Simulation summary

formula & space group & system & theory & remark & result & lab value \\
\hline
Na$_2$S$_3$ScSeY & Pm & - & r2SCAN meta-GGA & - & static permittivity 14.2 & - \\
Sc3GaInN5 & Imm2 & - & HSEsol+SOC & - & calculated smallest direct gap 2.175 eV & - \\
Ca$_2$CoLa$_4$Ni$_3$ & Cm & +2% biaxial strain in the (001) plane & r2SCAN meta-GGA & - & lowest optical phonon at the zone centre (negative if imaginary) 43.06 cm⁻¹ & - \\
AuNb$_6$Ru & Pm$\bar{3}$ & - & HSE03 & - & density of states within about 0.2 eV of the Fermi level 0.499 states/eV per atom; shear modulus (Hill average) 92.42 GPa; Young's modulus (Hill average) 242.8 GPa; elastic constant C11 412.1 GPa; elastic constant C12 119.7 GPa; elastic constant C44 67.39 GPa & - \\
Al$_2$Ga$_2$In$_3$P$_7$ & I$\bar{4}$m2 & on the lattice of In3Ga2Al2As7 & r2SCAN meta-GGA & - & mean distance to the nearest neighbour 2.515 Å; mean distance from the P site to its 4 nearest neighbours 2.538 Å & - \\
AgC$_4$N$_4$Pt & Cmcm & - & rVV10 & without LO-TO splitting & top optical phonon 2196 cm⁻¹ & - \\
CuGeTiZn & Pmmm & - & rSCAN & - & calculated band gap 0.00 eV & - \\
As$_2$Cd$_2$CuO$_8$ & P$\bar{1}$ & - & PBEsol+SOC & - & largest spin moment on one atom 0.596 μB; largest orbital moment on one atom, in size 0.088 μB & - \\
Fe$_3$Ni$_2$Pt & Cmmm & - & MACE-MPA-0 (machine-learned potential) & - & bulk modulus 180 GPa & - \\
Cl$_6$Cs$_2$InLi & P$\bar{3}$m1 & +0.75% uniaxial strain along [1-100] & DFT-LDA & - & calculated smallest direct gap 3.416 eV & - \\
BiLaNa$_2$S$_4$ & P2/m & - & DFT (PBEsol) & - & shear modulus (Hill average) 24.76 GPa; Young's modulus (Hill average) 62.14 GPa; highest zone-centre vibration of the computed cell 258.6 cm⁻¹; Poisson's ratio (Hill average) 0.255; longitudinal speed of sound in a polycrystal 4.094 km/s; transverse speed of sound in a polycrystal 2.348 km/s & - \\
half-Heusler FeSbTa & F$\bar{4}$3m & - & DFT-LDA & - & hole mass (harmonic mean over directions) 0.936 m_e & - \\
BiCuO2 & P63/mmc & - & PET-OMAD-S (machine-learned potential) & - & elastic constant C44 7.60 GPa; Poisson's ratio (Hill average) 0.414 & - \\
AgSSeY & P3m1 & +0.5% biaxial strain in the (0001) plane & r2SCAN meta-GGA & - & strain normal to the (0001) plane -0.472 % & - \\
SnB2O3H2 & P31m & - & SCAN+rVV10 & - & energy of formation -1.55 eV per atom & - \\
GeSi$_5$Sn$_2$ & P3m1 & - & r2SCAN-L & - & volume 23.9 Å³ per atom & - \\
MgSiZr & P$\bar{6}$m2 & - & HISS & - & lowest optical phonon at the zone centre (negative if imaginary) 72.98 cm⁻¹ & - \\
HgSe$_2$Te$_2$Zn$_3$ & R3m & - & CAM-B3LYP+SOC & - & volume 27.6 Å³ per atom & - \\
zinc-blende GaN & F-43m & +0.75% uniaxial strain along [111] & Stillinger-Weber (force field) & - & volume 11.5 Å³ per atom & unstrained GaN (P63mc): volume 11.52 Å³/atom (diffraction) \\
NaGeH & P21/m & - & MACE-MPA-0 (machine-learned potential) & - & energy of formation -0.16 eV per atom & - \\
La3Pt6CuAu2 & C2/m & - & r2SCAN meta-GGA & - & density of states within about 0.4 eV of the Fermi level 0.303 states/eV per atom; shear modulus (Hill average) 16.73 GPa; Young's modulus (Hill average) 48.15 GPa; highest zone-centre vibration of the computed cell 163.4 cm⁻¹; energy of mixing from LaPt2Au and LaPt2Cu in the P4/mmm structure 3.242 meV/atom; Poisson's ratio (Hill average) 0.439 & - \\
Rh2O3(II)-type Ga$_2$O$_3$ & - & +1% biaxial strain in the (010) plane, other dimensions held & HSE06 hybrid DFT & - & calculated smallest direct gap 4.298 eV; energy relative to the unstrained cell 3.078 meV/atom; mean in-plane stress, positive in tension 5.130 GPa & unstrained Ga2O3 (β, C2/m): smallest direct gap 4.9 eV (ARPES) \\
Co4NiPtGa6 & I4/mmm & at 15 GPa & HISS & - & density of states within about 0.4 eV of the Fermi level 0.166 states/eV per atom & - \\
MoS$_3$ & Imma & - & DFT-LDA & - & density of states within about 0.4 eV of the Fermi level 0.649 states/eV per atom & - \\